Computed values

Ti in P6/mmm, #191, +2.4% uniaxial strain along [1-100], other dimensions held; r²SCAN; minimum optical phonon frequency ω_min at the Γ point (imaginary modes negative): 119.9 cm-1
BaAuAs2 in Cmcm; LDA; electronic DOS in a window of about ±0.2 eV centered on the Fermi energy: 0.370 states/eV per atom
potassium silver phosphide K3Ag3P2 in R-3m, #166; GGA-PBEsol (remark: doubtful); direction-averaged optical dielectric constant: 8.025; long-wavelength index of refraction (isotropic average): 2.833
Sc-Cu-Al compound Sc2CuAl3 in Cm, #8, on the lattice of Y2CuAl3; r²SCAN; intrinsic resistivity at 300 K: 52.9 micro-ohm cm
Mn-Co-Pt compound MnCo5Pt2 in I4/mmm, #139; MGGAC; theoretical energy band gap: 0.00 eV
GaIn4P2Sb3 in R3m, #160, +2.4% biaxial strain in the (0001) plane; r²SCAN; volume per atom: 31.1 Å^3/atom
zinc aluminum titanium oxide ZnAl2TiO6 in R3, #146; LDA+U; direction-averaged optical dielectric constant: 4.451; long-wavelength index of refraction (isotropic average): 2.110; linear birefringence (e-ray index minus o-ray index): -0.090
NSY2 in R3m, #160; GGA-PBEsol; electronic DOS in a window of about ±0.2 eV centered on the Fermi energy: 0.447 states/eV per atom; ⟨vF⟩: 3.790 10⁵ m/s; polycrystalline shear modulus in the Voigt-Reuss-Hill approximation: 81.86 GPa; polycrystalline Young's modulus (Hill): 201.8 GPa; c11: 221.5 GPa; c12: 74.61 GPa
AlLaAgIn in F-43m, on the lattice of MgLaAgIn; GGA-PBEsol; mean nearest-neighbor separation: 3.148 Å; mean distance between the aluminum site and the 8 closest atoms: 3.148 Å
MgCd2O3 in P3m1; MS-B86bl; volume per atom: 15.3 Å^3/atom
CdBeSSe in Pmn21, +2.4% biaxial strain in the (001) plane; r²SCAN; lattice parameter a: 3.945 Å; b lattice parameter: 7.024 Å; length of lattice vector c: 6.215 Å; density ρ: 4.483 g/cm3; mean nearest-neighbor separation: 2.256 Å; shortest bond length from Be to its first coordination sphere: 2.100 Å
gold tin antimonide Au3SnSb2 in Fmmm, #69; MACE-MPA-0 (machine-learned potential); volume per atom: 24.0 Å^3/atom
Br2ClI3K2Zr in Cm, #8; LDA (remark: doubtful); mh* (harmonic average over directions): 1.117 mₑ
potassium rubidium palladium oxide KRbPdO2 in C2/m, #12; DD-PBE0; theoretical energy band gap: 3.85 eV
Pb2MgSnSe4 in P2/m, +2.25% uniaxial strain along [010]; HSE06; volume per atom: 26.9 Å^3/atom
NaLi3TiS4 in P-43m; PET-OMat-S (machine-learned potential) (remark: without LO-TO splitting); highest-frequency Γ mode without LO–TO splitting: 482 cm-1
Pt-Cu-Li compound Pt2CuLi in Fm-3m, #225; BEEF-vdW; formation energy: -0.31 eV per atom
Cd2ZnS3 in P63mc; LDA; theoretical energy band gap: 0.99 eV
MgSnO3 in P21/m; AK13; direction-averaged optical dielectric constant: 2.963; long-wavelength index of refraction (isotropic average): 1.721
AlInPSb in Cm, #8; r²SCAN; mh* (harmonic average over directions): 0.188 mₑ; excess enthalpy over a mechanical mixture of Cm Al2PSb and Cm In2PSb: -3.625 meV per atom
BaS3 in Aea2; PBEsol+SOC; theoretical energy band gap: 0.97 eV; vs experiment: BaS3 (P-421m): optical gap 2.6 eV (give or take 0.1, at room temperature, from a Tauc plot of transmittance, on a polycrystalline film)
calcium magnesium telluride CaMgTe2 in R-3m, #166; GGA-PBEsol; K0: 45 GPa
V-Ni-Pd compound V4NiPd in P2/m, #10; HSE03; theoretical energy band gap: 0.00 eV
Ta-Zn-Ni compound TaZnNi in P6_3/mmc, #194; PBEsol+DMFT; maximum long-time d-shell magnetic moment in the paramagnetic phase: 0.038 Bohr magnetons; maximum instantaneous local moment of a d shell: 1.052 Bohr magnetons; quasiparticle mass renormalisation: 1.100